DFT results

Calculations on InLiTl$_2$Cl$_6$ in P$\bar{3}$m1, trigonal (+2% axial strain in the [0001] direction) with HSE06@PBE yield a calculated min. direct gap of 4.919 eV.
Calculations on Ga$_5$YN$_6$ in P3m1, trigonal with LDA yield a calculated min. direct gap of 1.847 eV.
With optB88-vdW, we obtain for ordered HfS$_{1.5}$Se$_{0.5}$ in P3m1, trigonal a calculated min. direct gap of 1.361 eV.
Calculations on A-type Sc$_2$O$_3$ with GGA-PBEsol yield a calculated min. direct gap of 3.916 eV. As measured, Sc2O3 (Ia-3) has a band gap of 5.9 eV (single crystal).
With PBE+D3(BJ), we obtain for ZrSnS3Se in P3m1 a calculated min. direct gap of 1.279 eV.
Calculations on tetragonal PbTiO3 in P4mm with GW (G0W0 from PBE) yield a calculated min. direct gap of 3.801 eV.
With HSE06@PBE, we obtain for ordered GaSe$_{0.875}$S$_{0.125}$ in P3m1, trigonal (under biaxial strain of -3.6% in the (0001) plane) a calculated min. direct gap of 2.496 eV.
Calculations on Ga$_3$PAsSb in Cm, monoclinic with GGA-PBE (remark: doubtful: the gap is so narrow that the bands may be crossed or inverted) yield a calculated min. direct gap of 0.111 eV.
With PBEsol+U, we obtain for Hf2ZrTiO8 in Pmm2 a calculated min. direct gap of 2.753 eV.
With HSE, we obtain for ordered In$_{0.75}$Ga$_{0.25}$P in P$\bar{4}$3m, cubic a calculated min. direct gap of 1.697 eV. As measured, In0.75Ga0.25P (P63mc) has a band gap of 1.6 eV (nanostructure, 10 K, photoluminescence assigned to band-to-band emission).
Calculations on ScLaSi$_2$O$_7$ in C2, monoclinic (at p = 4 GPa) with GGA-PBEsol yield a calculated min. direct gap of 5.049 eV.
With GFN1-xTB (tight binding), we obtain for Mo$_4$S$_3$Se$_4$Te in Pm, monoclinic (+1% strain along [010], no Poisson relaxation) (remark: doubtful: it relaxed to a cell whose proportions differ from the given one's by over 8%) a calculated min. direct gap of 1.157 eV.